First-principles data

Au2 Ba4 O8 Sr1 (#139), Sr_{Ba}⁰ defect, 30-atom cell | hybrid DFT (HSE06) | calculated largest gap near EF 2.842 eV | calculated energy gap between occupied and unoccupied states 2.842 eV
O4 Sn2 Ti1 (#135), As_{Sn} defect, 1 in 8 | DFT (r2SCAN) | calculated largest gap near EF 0.723 eV | calculated energy gap between occupied and unoccupied states 0.000 eV; vs experiment: O4 Sn2 Ti1 (P42/mbc): optical gap = 1.5 eV (roughly, the onset of the photovoltage, at an unstated temperature, by surface photovoltage spectroscopy, on a powder)
Cu2CdSiS2Se2 (C2), As substituting for S, 1 in 8 | hybrid DFT (HSE06) | calculated largest gap near EF 1.324 eV | calculated energy gap between occupied and unoccupied states 0.000 eV
Al3 Ga5 S4 Se4 (#156), Al_{Ga}⁰ defect (site 2 of 5), 48-atom cell | r²SCAN+D4 | calculated largest gap near EF 1.179 eV | calculated energy gap between occupied and unoccupied states 1.179 eV
Cd2 Mg2 Se1 Te3 (#5), P_{Te} defect (site 2 of 3), 1 in 12 | r²SCAN+D3(BJ)-ATM | calculated largest gap near EF 1.670 eV | calculated energy gap between occupied and unoccupied states 0.000 eV
S3 Se1 Zn4 (#186), P_{Se} defect, 1 in 6 | DFT (LDA) | calculated largest gap near EF 1.097 eV | calculated energy gap between occupied and unoccupied states 0.000 eV
Sb2 Se4 Sr1 (#43), Te_{Se} defect (4-fold site), 1 in 16 | hybrid DFT (HSE06) | calculated largest gap near EF 1.703 eV | calculated energy gap between occupied and unoccupied states 1.703 eV
α-PbO2-type GeO₂ (#60), Mg_{Ge} defect, 1 in 8 | hybrid DFT (HSE06) | calculated largest gap near EF 2.139 eV | calculated energy gap between occupied and unoccupied states 1.556 eV | total magnetic moment per cell 2 μ_B | max. atomic spin moment ms 0.678 μ_B; vs experiment: undoped GeO2 (rutile, P42/mnm): band gap = 4.68 eV (10 K, optical absorption)